DFT results

| compound | space group | case | theory | volume [Å³/atom] | lab value |
|---|---|---|---|---|---|
| alpha-Ti | P63/mmc, #194 | +0.8% equibiaxial strain in (0001) | DFT-PBEsol | 17 | unstrained Ti (P63/mmc): volume = 17.66 Å³/atom (diffraction) |
| ordered Sn0.5Ge0.5OS | Cmmm, #65 | under 16 GPa | MACE-MPA-0 (machine-learned potential) | 14 | - |
| Al4ZrBaGe4 | P2/m, #10 | -1.5% equibiaxial strain in (001) | DFT-PBE | 22 | - |
| V2O2Se | I41md, #109 | - | DFT-PBEsol | 14 | - |
| wurtzite SiC | - | - | PW91 | 11 | volume = 10.34 Å³/atom (diffraction) |
| ordered Cd0.5Zn0.5S0.5Se0.5 | Pmm2, #25 | - | PET-MAD-S 1.6 (machine-learned potential) | 24 | - |
| Ga7P3Sb4 | R3m, #160 | - | BLYP+D3(BJ) | 25 | - |
| CdMg2PI2Cl | P4/mmm, #123 | - | DFT-PBE | 27 | - |
| BaSrHfPbO6 | Pmm2 | - | SevenNet-0 (machine-learned potential) | 15 | - |
| rutile (TiO2) | - | -1.5% equibiaxial strain in (100) | PET-OMat-S (machine-learned potential) | 11 | unstrained TiO2 (P42/mnm): volume = 10.39 Å³/atom (300 K, diffraction) |
| AlGaO3 | R-3, #148 | - | PET-OMat-S (machine-learned potential) | 9 | - |
| SiTa | I-4m2 | - | DFT-PBE | 17 | - |